## trigonal SnPt2S3Se3 (space group P3m1, #156), (0001) biaxial strain, ε = -0.8%
PET-OMat-S+D3(BJ) (machine-learned potential) results
remark: doubtful: it relaxed to a cell whose proportions differ from the given one's by over 8%
average volume per atom: 20.0 Å³/atom

## rhombohedral barium stannate (space group R-3, #148)
PET-OMat-S (machine-learned potential) results
average volume per atom: 16.8 Å³/atom
experiment: BaSnO3 (Pm-3m): volume 13.87 Å³/atom (diffraction)

## hexagonal NaGaAsH (space group P63mc, #186)
DFT (r2SCAN) results
average volume per atom: 18.3 Å³/atom

## tetragonal In4AlP4As (space group I-4m2, #119)
DFT (r2SCAN) results
average volume per atom: 25.1 Å³/atom

## tetragonal PdB (space group I41/amd, #141)
MACE-MPA-0 (machine-learned potential) results
average volume per atom: 10.5 Å³/atom

## tetragonal Sc2Ag2Cu2InSn (space group P-4m2, #115)
DFT (PBEsol) results
average volume per atom: 17.3 Å³/atom

## C12H12S4 (space group P21/c), at 2 GPa
rVV10 results
remark: doubtful: the cell isn't fully relaxed
average volume per atom: 9.2 Å³/atom
experiment: C12H12S4 (P21/c) at ambient pressure: volume 10.66 Å³/atom (296 K, diffraction)

## orthorhombic Ge3Sn2SeTe4 (space group Imm2, #44), (001) biaxial strain, ε = +3%
SOGGA results
average volume per atom: 27.8 Å³/atom

## monoclinic Mn13Co2 (space group C2/m, #12), under 2.5 GPa
MEAM (force field) results
average volume per atom: 12.0 Å³/atom

## monoclinic barium orthogermanate (space group P21/c, #14)
DFT (PBEsol) results
average volume per atom: 16.7 Å³/atom

## Sn5SSe3Te (space group I4mm), -2% uniaxial strain along [001]
DFT (PBEsol) results
average volume per atom: 26.5 Å³/atom

## monoclinic SnGeSe2 (space group Pm, #6), -0.75% uniaxial deformation along [010]
r2SCAN+rVV10 results
average volume per atom: 25.5 Å³/atom